Computed values

BaZrS3 (space group P63/mmc, hexagonal), on the lattice of BaZrSe3 / r2SCAN / computed smallest direct gap: 0.615 eV [expt.: unstrained BaZrS3 (distorted perovskite, Pnma): band gap 1.7 eV (powder, photoluminescence and diffuse reflectance)]